{"formula": "cubic Co-Pt compound Co24Pt5", "sg": "I-43m", "xc": "r2SCAN, with independent particles", "film's extinction coefficient k at 193 nm": 1.64, "film's refractive index n at 193 nm": 1.15}
{"formula": "NaErMo2O8", "sg": "I-4", "xc": "r2SCANh", "remark": "4f levels left out", "calculated least direct gap [eV]": 4.43, "calculated band gap with spin-orbit coupling [eV]": 4.42, "observed": "NaErMo2O8 (tetragonal, I41/a): optical gap = 3.69 eV (ceramic, diffuse reflectance)"}
{"formula": "tetragonal Sr-Mg-Bi compound SrMgBi2(103)", "sg": "I4/mmm", "xc": "r2SCAN meta-GGA", "work function [eV]": 3.16}
{"formula": "orthorhombic In2AlN3 (indium aluminum nitride)", "sg": "Cmc21", "xc": "DFT (PBEsol)", "bulk modulus [GPa]": 156}
{"formula": "orthorhombic Mg2ZnSeS2", "sg": "Cmc21", "xc": "r2SCAN+rVV10", "shear modulus [GPa]": 22, "Young's modulus [GPa]": 60}
{"formula": "orthorhombic Ca-Ag compound Ca2Ag5", "sg": "Ibam", "xc": "revTPSS", "magnetic moment [μB per atom]": 0.00}
{"formula": "orthorhombic Ca3PbSe4 (calcium lead selenide)", "sg": "Pmmm", "xc": "r2SCAN+rVV10", "bulk modulus [GPa]": 54}
{"formula": "monoclinic Zn4V2O9 (zinc vanadium oxide)", "sg": "P21", "xc": "at 0 K, r2SCAN", "largest clamped Pockels coefficient r [pm/V]": 2.06, "largest clamped n³r over the permittivity along the field [pm/V]": 1.30, "clamped n³r in the best direction [pm/V]": 17.8}
{"formula": "rhombohedral CrSiSe3", "sg": "R-3", "case": "temperature: 300", "xc": "HSE06+D3", "remark": "without scattering by spins", "lattice thermal conductivity in its best direction at 300 K by the Boltzmann equation in HSE06 [W/(m K)]": 23.36, "mean lattice thermal conductivity with one isotope of each element at 300 K by the Boltzmann equation in HSE06 [W/(m K)]": 17.46, "lattice thermal conductivity along a at 300 K by the Boltzmann equation in HSE06 [W/(m K)]": 23.36, "lattice thermal conductivity along b at 300 K by the Boltzmann equation in HSE06 [W/(m K)]": 23.36, "lattice thermal conductivity along c at 300 K by the Boltzmann equation in HSE06 [W/(m K)]": 3.26}
{"formula": "Ta2Ge", "sg": "I4/mcm", "case": "spin-orbit: if heavy", "xc": "Eliashberg theory (on r2SCAN's linear response, with PBEsol's spin-orbit correction)", "superconducting temperature by isotropic Eliashberg theory [K]": 1.3, "superconducting temperature by anisotropic Eliashberg theory in r2SCAN, with any correction for spin-orbit coupling [K]": 1.7, "electron-phonon coupling λ": 0.54, "logarithmic mean energy of the phonons that couple in r2SCAN, with any correction for spin-orbit coupling [meV]": 12.8, "Sommerfeld coefficient γ in r2SCAN, with any correction for spin-orbit coupling [mJ/(mol K²)]": 5.39, "London penetration depth without defects in r2SCAN, with any correction for spin-orbit coupling [nm]": 90, "observed": "Ta2Ge (phase not stated): superconducting temperature = 1.6 K"}
{"formula": "hexagonal Ba4Nd4Zn3PtO15", "sg": "P63mc", "xc": "r2SCAN+rVV10", "bulk modulus [GPa]": 115}
{"formula": "orthorhombic SmCoGe (samarium cobalt germanide)", "sg": "Pnma", "xc": "r2SCAN+DMFT at 600 K with a fixed double counting, paramagnetic, with an assumed rate for phonons", "remark": "with mostly assumed scattering", "resistivity at 600 K by DMFT [μΩ cm]": 135, "Seebeck coefficient at 600 K by DMFT [μV/K]": -9.1}
{"formula": "tetragonal CaB2C2", "sg": "I4/mcm", "xc": "HSE06 hybrid DFT", "volume [Å³ per atom]": 10.6}
{"formula": "Mg2Au", "sg": "I4/mcm", "case": "(211) surface", "xc": "r2SCAN meta-GGA", "work function [eV]": 3.87}
{"formula": "V2GaC MAX phase", "xc": "r2SCAN with the coupling to phonons", "Sommerfeld coefficient γ in r2SCAN, with any correction for spin-orbit coupling [mJ/(mol K²)]": 7.43}
{"formula": "tetragonal LaCu4GeP2", "sg": "P4/nmm", "xc": "r2SCAN, for the best-conducting or the mean polarisation", "remark": "above a zero of ε1 at 1.47 eV that is too damped to count", "energy of the lowest plasmon for the best-conducting or the mean polarisation [eV]": 15.64}
{"formula": "ThPd5Ag2", "sg": "I4/mmm", "xc": "r2SCAN+rVV10", "shear modulus [GPa]": 51, "Young's modulus [GPa]": 137}
{"formula": "tetragonal Hf-Co-Al compound Hf2CoAl8", "sg": "P4/mmm", "xc": "r2SCAN meta-GGA", "spin polarisation of the current, negative for the minority spin [%]": 0.00, "lowest plasma frequency of any direction [eV]": 2.25, "highest plasma frequency of any direction [eV]": 5.23, "resistivity times mean free path [10⁻¹⁶ Ω m²]": 17.0, "resistivity times mean free path, along the best axis [10⁻¹⁶ Ω m²]": 12.7, "resistivity times mean free path, along the worst axis [10⁻¹⁶ Ω m²]": 51.1}
{"formula": "monoclinic TlDyCl4 (thallium dysprosium chloride)", "sg": "C2/c", "xc": "HSE06 hybrid DFT", "remark": "4f levels left out", "calculated least direct gap [eV]": 5.63, "calculated band gap with spin-orbit coupling [eV]": 5.40}
{"formula": "triclinic CsAs2Te4(001)", "sg": "P1", "xc": "r2SCAN+rVV10", "surface energy [J/m²]": 0.20}
{"formula": "orthorhombic Ga4GeO7", "sg": "Pmn21", "xc": "HSE06 hybrid DFT", "lattice thermal conductivity along a at 300 K by the Boltzmann equation in HSE06 [W/(m K)]": 2.97, "lattice thermal conductivity along b at 300 K by the Boltzmann equation in HSE06 [W/(m K)]": 3.94, "lattice thermal conductivity along c at 300 K by the Boltzmann equation in HSE06 [W/(m K)]": 3.95, "free path beyond which half of the heat is carried at 300 K by the Boltzmann equation in HSE06 [nm]": 33.2, "mean lattice thermal conductivity with one isotope of each element at 300 K by the Boltzmann equation in HSE06 [W/(m K)]": 3.64, "share of the heat-carrying phonons' scattering that is by four-phonon collisions at 300 K by the Boltzmann equation in HSE06 [%]": 26.1}
{"formula": "tetragonal CaCu2O4 (calcium copper oxide)", "sg": "I41/a", "case": "temperature: 300, mass of: Ca, mass: 112.4", "xc": "Boltzmann equation in r2SCAN+U, with Ca's mass set to 112.4", "mean lattice thermal conductivity at 300 K by the Boltzmann equation in r2SCAN+U, with one element's mass changed [W/(m K)]": 13.10, "lattice thermal conductivity in its best direction at 300 K by the Boltzmann equation in r2SCAN+U, with one element's mass changed [W/(m K)]": 14.88, "lattice thermal conductivity in its worst direction at 300 K by the Boltzmann equation in r2SCAN+U, with one element's mass changed [W/(m K)]": 12.21, "ratio of the best direction's lattice thermal conductivity to the worst's at 300 K by the Boltzmann equation in r2SCAN+U, with one element's mass changed": 1.22, "mean lattice thermal conductivity with one isotope of each element at 300 K by the Boltzmann equation in r2SCAN+U, with one element's mass changed [W/(m K)]": 13.34, "mean width of the phonons, as a share of their frequency, at 300 K by the Boltzmann equation in r2SCAN+U, with one element's mass changed [%]": 1.13}
{"formula": "Ir3Ge7-type molybdenum antimonide", "xc": "r2SCAN meta-GGA", "bulk modulus [GPa]": 116, "observed": "bulk modulus = 117 GPa (300 K, resonant ultrasound spectroscopy)"}
{"formula": "orthorhombic Pd-Cd compound PdCd6", "sg": "Cmcm", "xc": "r2SCAN meta-GGA", "magnetic moment [μB per atom]": 0.00}
{"formula": "Nd(OH)2F", "sg": "P21/m", "xc": "r2SCAN+rVV10", "density [g/cm³]": 5.18, "energy above competing phases [meV/atom]": -5}
{"formula": "antiperovskite Er3TlC", "xc": "r2SCAN meta-GGA", "bulk modulus [GPa]": 90}
{"formula": "cubic Ta2Co6B (tantalum cobalt boride)", "sg": "Fm-3m", "case": "(311)-oriented surface", "xc": "r2SCAN meta-GGA", "surface energy [J/m²]": 2.96}
{"formula": "cubic Mg3SnO (magnesium tin oxide)", "sg": "Pm-3m", "xc": "HSE06 hybrid DFT", "calculated band gap [eV]": 0.00}
{"formula": "tetragonal Sr2MnZn2As2O2(103)", "sg": "I4/mmm", "xc": "r2SCAN meta-GGA", "surface energy [J/m²]": 0.75}
{"formula": "rhombohedral Sn3GeTe4", "sg": "R3m", "xc": "r2SCAN+rVV10", "shear modulus [GPa]": 23, "Young's modulus [GPa]": 58}
{"formula": "hexagonal Zr5Al3N (zirconium aluminum nitride)", "sg": "P63/mcm", "xc": "r2SCAN meta-GGA", "volume [Å³ per atom]": 18.4}
{"formula": "cubic ZrSb (zirconium antimonide)", "sg": "P213", "xc": "the Boltzmann equation for a metal (on r2SCAN's electron-phonon coupling, with PBEsol's spin-orbit correction)", "mean free path of electrons at 300 K in r2SCAN, with any correction for spin-orbit coupling [nm]": 8.5, "phonon-limited resistivity at 300 K in r2SCAN, with any correction for spin-orbit coupling [μΩ cm]": 24.04, "resistivity at 300 K of a square wire 8 nm wide in r2SCAN, with any correction for spin-orbit coupling [μΩ cm]": 45.2, "Drude lifetime of the electrons at 300 K [fs]": 14.4, "ratio of the highest to the lowest resistivity by direction in r2SCAN, with any correction for spin-orbit coupling": 1.00, "phonon-limited resistivity at 300 K along the best direction in r2SCAN, with any correction for spin-orbit coupling [μΩ cm]": 24.04}